Calculated properties

## Cu$_3$Ta$_5$ (P4/mmm)
LDA results
mean density of states in a window of roughly ±0.2 eV centred on E$_F$: 0.739 states/eV per atom

## 1T-PtSe$_2$ (P$\bar{3}$m1), biaxially strained by +1.5% in the (0001) plane
r²SCAN+D3(BJ) results
strain perpendicular to the (0001) plane: -3.439 %

## Cu$_2$Co (P2$_1$/m)
PBEsol+DMFT results
remark: not the ground state
maximum long-time d-shell magnetic moment in the paramagnetic phase: 1.127 Bohr magnetons
largest instantaneous d-electron local moment: 1.657 Bohr magnetons
quasi-particle mass in units of the bare band mass: 3.537

## stannite ZnCu$_2$GeSe$_4$, biaxially strained by +2.25% in the (110) plane
r2SCAN results
strain energy per atom: 8.359 meV/atom
average in-plane stress (tensile positive): 2.683 GPa

## zircon-type HfSiO$_4$, +1% uniaxial deformation along [001]
HSE06 results
computed E$_g$: 7.22 eV
expt.: unstrained HfSiO4 (amorphous): band gap 6.0 eV

## LiNbO3-type ZnGeO3 (R3c)
HSE06 results
computed minimum vertical band gap: 3.627 eV
median optical transition energy E$_{med}$: 11.84 eV

## BiIn$_3$Cu$_2$ (Fmm2)
HSE06 results
computed E$_g$: 0.00 eV

## Na2UO4 (Pbam), +4.5% shear strain between [010] and [100]
PBEsol results
hole eff. mass (directional harmonic avg.): 3.479 m0
strain energy per atom: 2.409 meV/atom
shear stress: 1.237 GPa

## Sr2Ni2SnSi3 (Cm), +0.75% uniaxial strain along [100]
vdW-DF-C09 results
mean density of states in a window of roughly ±0.4 eV centred on E$_F$: 0.459 states/eV per atom

## Nb$_4$P$_5$ (I4/m), biaxially strained by -1% in the (001) plane
PET-OMat-S (machine-learned potential) results
strain energy per atom: 2.773 meV/atom
average in-plane stress (tensile positive): -2.686 GPa

## beta-PbO (Pbcm), at 3 GPa
r²SCAN+rVV10 results
computed minimum vertical band gap: 2.430 eV
expt.: PbO (P4/nmm) at ambient pressure: smallest direct gap 2.84 eV (300 K, optical absorption)

## Cu$_2$PtSc (P4/mmm)
r2SCAN results
formation enthalpy: -0.52 eV atom⁻¹

## CaGa4O7 (C2/c), +1% uniaxial strain along [010]
DD-r²SCANH results
computed E$_g$: 5.88 eV

## YCd$_2$SrTe$_4$ (Imma), Imma site ordering, fraction of unlike pairs = 62%
HSE06 results
remark: doubtful: it includes the strain energy of another functional's geometry
energy difference ΔE with respect to the P2/m ordered configuration: -1.360 meV/atom

## SiO2 (P6222)
BKS (force field) results
cell volume per atom: 13.8 A^3/atom
expt.: volume 13.23 Å³/atom (diffraction)

## Ti2TaV3C4 (P-3m1)
PBEsol results
remark: without LO-TO splitting
highest Γ-point phonon frequency: 686 cm⁻¹

## VGaO$_4$ (P2/c), at the lattice parameters of GaTaO$_4$
RS-DDH results
photon energy at which the absorption coefficient reaches 10 μm⁻¹: 2.993 eV
R at 589 nm: 22.70 %
real part of the complex refractive index at 589 nm: 2.820
optical constant k at λ = 589 nm: 0.000
real part of the complex refractive index at 193 nm: 2.025
optical constant k at λ = 193 nm: 1.268

## AlZn$_2$V$_5$ (I4/mmm)
HSE06 results
formation enthalpy: -0.13 eV atom⁻¹

## Al$_3$In$_4$AgBa$_2$ (P$\bar{4}$m2)
PET-OMat-S (machine-learned potential) results
formation enthalpy: -0.30 eV atom⁻¹

## C$_{10}$H$_{16}$N$_2$O$_3$S$_4$ (C2/c)
r²SCAN+D3(BJ) results
remark: without LO-TO splitting
highest Γ-point phonon frequency: 3267 cm⁻¹

## Ca3WO6 (P21/c), +1.5% biaxial strain in the (100) plane
HSE06 results
computed E$_g$: 4.70 eV
expt.: unstrained Ca3WO6 (P21/c): band gap 3.6 eV (powder, diffuse reflectance)

## TaS$_2$, 2D slab, uniaxial strain of -1.2% in the sheet plane, transverse to the shortest primitive vector
MACE-MPA-0 (machine-learned potential) results
strain energy per atom: 1.143 meV/atom
in-plane uniaxial stress (+ tensile, − compressive): -0.940 N/m

## C$_{23}$H$_{12}$F$_3$NO$_6$S$_4$ (P$\bar{1}$)
PET-OMat-S+D3(BJ) (machine-learned potential) results
cell volume per atom: 11.2 A^3/atom
expt.: volume 12.19 Å³/atom (300 K, diffraction)

## SnGe$_3$ (P3m1)
PBEsol results
mean density of states in a window of roughly ±0.2 eV centred on E$_F$: 0.195 states/eV per atom